Computed values

Calculations on LaPd2B2C (I4/mmm) with DFT (PBEsol) yield a bulk resistivity at room temperature of 20.4 μΩ cm.

Calculations on Zr3C2 (R-3c) with BLYP yield a computed bandgap energy of 0.00 eV.

With DFT (r2SCAN), we obtain for CaMgAu2Si (I-4m2) (keeping the CaMgAu2Al lattice) an ab-plane electron-phonon resistivity at 300 K of 32.77 μΩ cm, a phonon contribution to the c-axis resistivity at 300 K of 35.68 μΩ cm, an electron-phonon coupling constant λ of 0.759 and an electron mean free path (EMFP) at 300 K of 3.990 nm.

Calculations on HfZrMo3Cr (R3m) with WC yield a V/N of 17.0 Å³ per atom.

With DFT (r2SCAN), we obtain for Tl2SiSe3 (P-1) a V/N of 30.0 Å³ per atom.

With DFT (r2SCAN), we obtain for Cu2MgSnSe4 (I-42m) (remark: doubtful) a lattice thermal conductivity at 300 K, averaged over x, y and z of 4.875 W m-1 K-1, an in-plane (⊥ c) lattice thermal conductivity at 300 K of 4.961 W m-1 K-1, a κ_L,c(300 K) of 4.705 W m-1 K-1 and a directionally averaged lattice thermal conductivity at 300 K without isotope scattering of 4.932 W m-1 K-1.

With DFT (PBEsol), we obtain for Sc5GaN6 (Pmmm) a formation energy of -1.72 eV per atom.

Calculations on Nb2N (P42/mnm) with LDA (VWN) yield a D(E) averaged from about 0.2 eV below to about 0.2 eV above E_F of 0.693 states/eV per atom.

With DFT (r2SCAN), we obtain for La2Cu2SbP (P-6m2) an ab-plane electron-phonon resistivity at 300 K of 93.61 μΩ cm, a phonon contribution to the c-axis resistivity at 300 K of 250.2 μΩ cm, an electron-phonon coupling constant λ of 0.882 and an electron mean free path (EMFP) at 300 K of 1.662 nm.

With DFT (PBEsol), we obtain for ordered Mg0.5Zn0.5O (P6_3mc) (pressurized to 3 GPa) a V/N of 11.6 Å³ per atom.

With optB86b-vdW, we obtain for TaPt2 (I4/mmm) a frequency of the lowest Γ-point optical mode (negative values denote imaginary frequencies) of 109.7 cm⁻¹.

With rVV10, we obtain for SnAs4Se7 (P-3m1) an elastic constant C44 of 28.40 GPa and a ν (Hill average) of 0.247.

Calculations on Rb2Ag2SeTe (P-6m2) with AM05 yield a frequency of the lowest Γ-point optical mode (negative values denote imaginary frequencies) of 29.83 cm⁻¹.

With DFT (r2SCAN), we obtain for Ba2Sc2O5 (P4/mmm) (pressurized to 9 GPa) (remark: without LO-TO splitting) a top zone-centre optical mode of 799 cm⁻¹.

Calculations on CaLaPt2Zn2 (P-3m1) (keeping the SrLaPt2Zn2 lattice) with DFT (r2SCAN) (remark: doubtful) yield a D(E) averaged from about 0.2 eV below to about 0.2 eV above E_F of 0.622 states/eV per atom.

With r²SCAN+D3(BJ), we obtain for AgZnPO4 (I-4) an electron band mass of 0.44 m0.

With hybrid DFT (HSE06), we obtain for L12 TaRh3 (Pm-3m) (-3.6% uniaxial strain along [110]) a computed bandgap energy of 0.00 eV.

With vdW-DF-C09, we obtain for Pd2AuAl3 (P4/mmm) a V/N of 14.9 Å³ per atom.

Calculations on ordered Cd0.25Hg0.75Te (I-42m) (pressurized to 2 GPa) with CHGNet 0.3.0 (machine-learned potential) (remark: without LO-TO splitting) yield a top zone-centre optical mode of 121 cm⁻¹.

With HSE12, we obtain for SrPd2SiSb (I4mm) a computed bandgap energy of 0.00 eV.

With rigid-ion Morse (force field), we obtain for Ba3Ca4O7 (Immm) a V/N of 16.6 Å³ per atom.

With DFT (PBEsol), we obtain for HfZrTi2Ni4Ge4 (Pm) a computed bandgap energy of 0.66 eV.

Calculations on ordered Sn0.6Si0.3Ge0.1 (R3m) (uniaxial [11-20] strain of +1%, laterally clamped) with DFT (PBEsol) yield an elastic strain energy of 0.899 meV/atom and a σ_uniaxial (tensile > 0) of 0.991 GPa.

Calculations on NiSn (P6_3/mmc) with DFT (r2SCAN) yield a frequency of the lowest Γ-point optical mode (negative values denote imaginary frequencies) of 135.4 cm⁻¹.

With DFT (r2SCAN), we obtain for LuNi2B2C (I4/mmm) (uniaxial [001] strain of +1.5%, laterally clamped) an ab-plane electron-phonon resistivity at 300 K of 47.72 μΩ cm, a phonon contribution to the c-axis resistivity at 300 K of 47.45 μΩ cm, an electron-phonon coupling constant λ of 1.272 and an electron mean free path (EMFP) at 300 K of 2.631 nm. In experiments on unstrained LuNi2B2C (I4/mmm), the resistivity is 46.8 μΩ cm (single crystal, in the basal plane, 295 K, in-plane resistivity), the resistivity is 47 μΩ cm (single crystal, 300 K) and the electron–phonon coupling constant is 1.14 (single crystal, by McMillan's formula, from Tc and the Debye temperature).

With AM05, we obtain for Ag2HgBr2I2 (P1) ((010)-plane biaxial strain: +0.75%) a computed minimum vertical band gap of 1.405 eV.

With r²SCAN+rVV10, we obtain for Al2S3 (Cc) a formation energy of -1.31 eV per atom. In the lab, Al2S3 (P61) shows a formation enthalpy of -724 kJ/mol (single crystal, 298 K).

With DFT (PBEsol), we obtain for Ta2WSiC4 (P3m1) a D(E) averaged from about 0.2 eV below to about 0.2 eV above E_F of 0.488 states/eV per atom.

Calculations on K4ZnBi2 (R-3m) with DFT (PBEsol) (remark: doubtful) yield a hole eff. mass (directional harmonic avg.) of 1.379 m0.

Calculations on Mg2FeH6 (Fm-3m) with DFT-LDA yield an electron band mass of 0.83 m0.

Calculations on Sr3SSe2 (P-3m1) with DFT (PBEsol) yield a static dielectric constant κ of 11.5.

With PBEsol+SOC, we obtain for CuAuMnGeSe4 (I-4) a magnetic moment of 0.61 μB per atom.